According to DFT (r2SCAN), AgCuAl2 (space group P2/m) ((001) plane strained biaxially by -2.4%) has a volume of 14.7 Å³ per atom.

According to rigid-ion Morse (force field), CaSrTi2O6 (space group P4/mmm) has a volume of 11.7 Å³ per atom.

According to DFT (PBE), tetragonal SiS2 (space group I-42d) has a volume of 23.1 Å³ per atom. Experiment gives it a volume of 21.34 Å³/atom (diffraction).

According to CHGNet 0.3.0 (machine-learned potential), Ta4MoC5 (space group R-3m) ((10-10) plane strained biaxially by -1.5%) has a volume of 11.0 Å³ per atom.

According to DFT (LDA), CdPbSe2 (space group P4mm) has a volume of 26.1 Å³ per atom.

According to PBE+D3(BJ)-ATM, Cu6Ir3Pt (space group P-6m2) (P = 2 GPa) has a volume of 12.9 Å³ per atom.

At the PET-MAD-S 1.6 (machine-learned potential) level, NaNbS2 (space group P63/mmc) ((0001) plane strained biaxially by -0.75%) shows a volume of 17.7 Å³ per atom. In the lab, unstrained NaNbS2 (P63/mmc) shows a volume of 17.81 Å³/atom (diffraction).

At the DFT (r2SCAN) level, Ti4Ta3VC8 (space group C2/m) ([001] axis strained uniaxially by -2.4%) shows a volume of 10.3 Å³ per atom.

At the DFT (PBEsol) level, CaAgAs (space group P63/mmc) shows a volume of 21.7 Å³ per atom. Measurements on CaAgAs (P-62m) find a volume of 21.32 Å³/atom (diffraction).

According to PET-OMat-S (machine-learned potential), W2Mo2GeSi7 (space group P4mm) (-2.4% biaxial strain in the (001) plane) has a volume of 13.3 Å³ per atom.

According to optB88-vdW, PbSnI4 (space group R-3m) (+1% biaxial strain in the (0001) plane) has a volume of 44.2 Å³ per atom.

According to DFT (LDA), CuBiO2 (space group R-3m) has a volume of 12.6 Å³ per atom.

According to MACE-MPA-0 (machine-learned potential), RuIrSi2 (space group P21) has a volume of 13.1 Å³ per atom.

At the DFT (PBEsol) level, InGa4AlAs6 (space group P3m1) shows a volume of 23.6 Å³ per atom.

At the MACE-MPA-0+D3(BJ) (machine-learned potential) level, BiSbSe3 (space group R3m) (-1% uniaxial strain along [11-20]) shows a volume of 27.2 Å³ per atom.

At the vdW-DF-C09 level, LiBiS2 (space group Amm2) shows a volume of 22.4 Å³ per atom.

According to PET-OMAD-S (machine-learned potential), YAl7N8 (space group P4/mmm) has a volume of 9.3 Å³ per atom.

According to MACE-MPA-0 (machine-learned potential), SnSi4 (space group Cm) ((010) plane strained biaxially by +0.5%) has a volume of 23.3 Å³ per atom.

According to DFT (LDA), SnSi5 (space group Imm2) has a volume of 21.4 Å³ per atom.

According to MACE-MPA-0+D3(BJ) (machine-learned potential), W2S3Te (space group Imm2) (+0.8% biaxial strain in the (010) plane) has a volume of 19.8 Å³ per atom.

According to PET-OMAD-S (machine-learned potential), Pt3PdSi4 (space group Pm) ([100] axis strained uniaxially by -1.5%) has a volume of 14.7 Å³ per atom.

At the PBE+D3 level, Al2PAs (space group R3m) shows a volume of 21.9 Å³ per atom.

At the SevenNet-l3i5 (machine-learned potential) level, WMoGe2Si2 (space group Cm) shows a volume of 14.6 Å³ per atom.

At the SevenNet-l3i5+D3(BJ) (machine-learned potential) level, CdHgSe2 (space group P-4m2) ((001) plane strained biaxially by +0.5%) shows a volume of 29.3 Å³ per atom.